Simulation summary

| formula | symmetry | system | lab value | functional | remark | result |
|---|---|---|---|---|---|---|
| Zn4Ag3Pt | - | slab model of the (110) surface, about 8 Å thick, with copper in place of the outermost silver | - | GAM | - | density of states N(E) averaged over approximately EF ± 0.2 eV 0.309 states/eV per atom |
| Zn2Pd9Hf | P4/mmm, tetragonal | - | - | r²SCAN+rVV10 | - | density of states N(E) averaged over approximately EF ± 0.4 eV 0.751 states/eV per atom |
| PdRh2 | P-3m1, trigonal | Au incorporated on the Pd sublattice (Au_Pd), 1 out of 9 | - | PBEsol | - | density of states N(E) averaged over approximately EF ± 0.4 eV 1.545 states/eV per atom |
| ilmenite NiTiO3 | R-3 | - | volume = 10.11 Å³/atom (diffraction) | r²SCAN | - | volume per atom 10 Å³/atom |
| BiSb3Se4Te2 | Cm | - | - | rev-vdW-DF2 | doubtful: the gap is so narrow that the bands may be inverted | CBM effective mass 0.11 m0 |
| Au9Mg2 | C2/m, monoclinic | (001) facet, 12.4 Å thin film | - | WC | - | density of states N(E) averaged over approximately EF ± 0.2 eV 0.293 states/eV per atom |
| Sc2CuGa3 | P3m1 | - | - | PBEsol | - | density of states N(E) averaged over approximately EF ± 0.2 eV 0.250 states/eV per atom; VRH shear modulus G 68.25 GPa; VRH-averaged elastic modulus E 165.4 GPa; elastic tensor component C11 196.0 GPa; elastic tensor component C12 73.52 GPa; elastic tensor component C13 47.37 GPa |
| Yb6O6Se2S | P-31m, trigonal | - | - | PBEsol | - | total (electronic + ionic) dielectric constant 14 |
| Ga5Al3N4P4 | R3m | - | - | r²SCAN | - | lattice constant a 3.509 Å; cell length c 69.54 Å |
| PtPdAg14 | Amm2 | - | - | r²SCAN | - | lattice constant a 9.455 Å; b-axis length 5.815 Å; cell length c 9.874 Å |
| Au4TiMg | Cmmm, orthorhombic | (010) facet, 4.3 Å thin film | - | r²SCAN | - | density of states N(E) averaged over approximately EF ± 0.2 eV 1.072 states/eV per atom |
| Al7N2As5 | Cm | Cd substituting for Al (site 4 of 4), 1 in 14 | - | SCAN+rVV10 | doubtful | M_tot per cell 0.304 μB; maximum atom-resolved spin moment 0.055 μB |
| GaSc3 | Pm-3m, cubic | - | - | SevenNet-l3i5 (machine-learned potential) | - | VRH shear modulus G 21.71 GPa; VRH-averaged elastic modulus E 58.99 GPa; elastic tensor component C11 90.90 GPa; elastic tensor component C12 58.77 GPa; elastic tensor component C44 26.56 GPa; Poisson's ratio (Voigt–Reuss–Hill average) 0.358 |
| LiKBr2 | Cmcm, orthorhombic | - | - | PBEsol | - | CBM effective mass 0.37 m0 |
| Cr3Si-type PtTi3 | - | Ir incorporated on the Pt sublattice (Ir_Pt), 12.5% Ir doping | - | r²SCAN+SOC | - | density of states N(E) averaged over approximately EF ± 0.4 eV 1.171 states/eV per atom |
| Ba2H3Br | P-3m1, trigonal | Se incorporated on the Br sublattice (Se_Br), 1 out of 9 | - | r²SCAN+D4 | doubtful: the k-mesh, or the interpolation on it, may be too coarse | M_tot per cell 0.482 μB; maximum atom-resolved spin moment 0.055 μB |
| Hf2Si | I4/mcm | Fe substituting for Hf, 1 in 16 | - | PBEsol | - | energy of substitution 2.0 eV |
| copper(II) tantalate | Imm2, orthorhombic | - | - | PBE0 | - | theoretical electronic gap between occupied and empty levels 3.950 eV; maximum atom-resolved spin moment 0.756 μB |
| Mo3WS6Se2 | Imm2, orthorhombic | neutral H at an interstitial site (H_i), 24-site supercell | - | LDA | doubtful | M_tot per cell 0.000 μB; maximum atom-resolved spin moment 0.000 μB |
| Al2In2N3P | Pm, monoclinic | neutral In antisite on the P site (In_P), supercell size: 32 atoms, reference: pure elements | - | PBEsol | - | ΔEf 1.1 eV |
| Cr2NbS6 | C2/m, monoclinic | - | - | HSE06 | - | net magnetization 0.6 μ_B/atom |
| TiNi3Zn2 | P-3m1 | (10-10) surface, 7.1 Å film | - | HISS | - | theoretical bandgap 0.0 eV |
| vesignieite BaH2Cu3V2O10 | C2/m, monoclinic | P incorporated on the O sublattice (P_O) (site 1 of 4), 1 out of 20 | - | r²SCAN+D3(BJ) | not the ground state | energy of substitution 4.4 eV |
| Mn2YSi | R3m, rhombohedral | neutral vacancy on the Mn sublattice (V_Mn) (site 2 of 2), 32-site supercell | - | r²SCAN | doubtful | density of states N(E) averaged over approximately EF ± 0.4 eV 0.600 states/eV per atom; spin polarization near EF -1.15 %; M_tot per cell 17.41 μB; maximum atom-resolved spin moment 3.267 μB |